- Mg3Pt3Au2B (space group P-62m): DFT-r2SCAN cell volume per atom 15.2 Å3/atom
- Cu₉Mg₂InSn₄Te₁₆ (space group P4̄, no. 81): r2SCAN+rVV10 cell volume per atom 29.1 Å3/atom
- Ti₄C₃Sb (space group P6₃/mmc, no. 194): DFT-r2SCAN cell volume per atom 12.4 Å3/atom
- La₈Pd₈Sn₄H (space group Amm2, no. 38): DFT-r2SCAN cell volume per atom 23.8 Å3/atom
- ordered Zr₀.₅Ti₀.₅Se₂ (space group P2/m, no. 10): rev-vdW-DF2 cell volume per atom 23.3 Å3/atom; vs measured: volume 23.13 Å³/atom (diffraction)
- Be₃TeSe₂ (space group I4̄m2, no. 119): r2SCAN+rVV10 cell volume per atom 18.8 Å3/atom
- Mg₃WN₄ (space group P2/c, no. 13): DFT-HSE06 cell volume per atom 10.1 Å3/atom
- ScTiRh₂SbTe (space group P4̄m2, no. 115): DFT-r2SCAN cell volume per atom 19.8 Å3/atom
- Hf₆Co₁₆Ga₇ (space group Fm3̄m, no. 225): DFT-r2SCAN cell volume per atom 13.4 Å3/atom
- Mg₁₁Ni₂₄VO₃₆ (space group Cmmm, no. 65): r2SCANh cell volume per atom 9.1 Å3/atom
- Y4CoAu3Pb4 (space group P-43m): DFT-r2SCAN cell volume per atom 25.5 Å3/atom
- Cs2InGaF6 (space group R3): DFT-r2SCAN cell volume per atom 20.6 Å3/atom